Simulation summary

Calculations on Ga₃PAsSb in Imm2, #44 with revPBE+D3(BJ) yield a compression modulus of 70 GPa.
Calculations on GeSi5 in I-4m2 with GFN1-xTB (tight binding) yield a compression modulus of 83 GPa.
With DFT-PBE, we obtain for BaB₆ in Pm-3m, #221 a compression modulus of 145 GPa.
Calculations on RuCo8Ni in P3m1 with PET-OMat-S (machine-learned potential) yield a compression modulus of 178 GPa.
With MACE-MPA-0 (machine-learned potential), we obtain for NbW3CN3 in Cm a compression modulus of 376 GPa.
Calculations on NaCl-type SnAs with DFT (r2SCAN) yield a compression modulus of 73 GPa.
Calculations on ordered BaZr₀.₅Hf₀.₅O₃ in Fm-3m, #225 (on the lattice of Ba2ZrTiO6) with MACE-MPA-0 (machine-learned potential) yield a compression modulus of 202 GPa.
With PET-OMAD-S (machine-learned potential), we obtain for SiGe9 in Cm a compression modulus of 67 GPa.
Calculations on GaP with PET-MAD-S 1.6 (machine-learned potential) yield a compression modulus of 78 GPa. In experiments on it, the bulk modulus is 89 GPa (cubic).
Calculations on LiBiSn2O6 in P4/mmm with MACE-MPA-0 (machine-learned potential) yield a compression modulus of 150 GPa.
Calculations on GaTaO₄ in P3₁21, #152 with MACE-MPA-0 (machine-learned potential) yield a compression modulus of 14 GPa.
Calculations on W₃Mo₃PtAg in Pmmm, #47 with DFT (r2SCAN) yield a compression modulus of 275 GPa.
Calculations on TaHfN in P4/nmm with PET-OMAD-S (machine-learned potential) yield a compression modulus of 180 GPa.
With DFT-PBEsol, we obtain for HfZrTi₄N₆ in C2/m, #12 a compression modulus of 284 GPa.
Calculations on Li₄InGe in P-6m2, #187 with PET-MAD-S 1.6 (machine-learned potential) yield a compression modulus of 32 GPa.
Calculations on AgNiAl₂ in P-6m2, #187 with EAM (force field) (remark: doubtful: it relaxed to a cell whose proportions differ from the given one's by over 8%) yield a compression modulus of 103 GPa.
Calculations on ordered YSc₀.₅In₀.₅N₂ in P2/m, #10 with RPBE yield a compression modulus of 154 GPa.
Calculations on ordered InP₀.₆Sb₀.₄ in I-4m2, #119 with DFT-PBEsol yield a compression modulus of 55 GPa.
With SevenNet-l3i5 (machine-learned potential), we obtain for T2 phase W₅B₂Si a compression modulus of 333 GPa.
With PET-OMat-S (machine-learned potential), we obtain for InScNP in P3m1 a compression modulus of 88 GPa.
With SevenNet-0+D3(BJ) (machine-learned potential), we obtain for MgNb₂O₆ in P2₁/c, #14 a compression modulus of 133 GPa.
Calculations on ordered Sc₀.₅Ga₀.₂₅Al₀.₂₅N in P4/mmm, #123 with DFT-PBEsol yield a compression modulus of 217 GPa.
Calculations on PbSnO₂ in P4mm, #99 with DFT (LDA) yield a compression modulus of 45 GPa.
With PW91, we obtain for rock-salt VN in Fm-3m, #225 a compression modulus of 320 GPa. Experiment gives VN (Fm-3m) a bulk modulus of 267.7 GPa (film, from elastic constants measured by line-focus acoustic microscopy).